Computed values

When HfTaSe₄ (P-3m1, trigonal) is calculated with r2SCAN+rVV10+SOC, the formation energy per atom is -1.19 eV/atom.
We ran PBEsol on MoRu₈ (I4/mmm, tetragonal) and found that its V/N is 13.6 Å³ per atom.
When Ta₂Nb₃Hg (Cmmm, orthorhombic) is calculated with OFR2, the V/N is 17.9 Å³ per atom.
We ran PBEsol on HgZnTe₂ (P6₃mc, hexagonal) and found that its lowest zone-centre optic mode frequency (negative when imaginary) is 19.47 1/cm.
When ZrTi₂Pd₅ (P4mm, tetragonal) is calculated with r2SCAN, the density is 9.261 g/cc and the mean NN distance is 2.697 Å.
When PtNb₂S₄Se₂ (C2/m, monoclinic) (+2.4% isotropic strain within the (010) plane) is calculated with HISS, the electronic density of states near the Fermi level (within about 0.2 eV) is 0.122 states/eV per atom.
We ran r2SCAN on chalcopyrite copper aluminum disulfide (+2% isotropic strain within the (110) plane) and found that its V/N is 18.8 Å³ per atom. Measurements on unstrained CuAlS2 (I-42d) find a volume of 18.57 Å³/atom (diffraction).
We ran PBEsol on YFeSn (P4/nmm) (on the lattice of YFeGe) and found that its net magnetic moment μ is 0.16 μB/atom.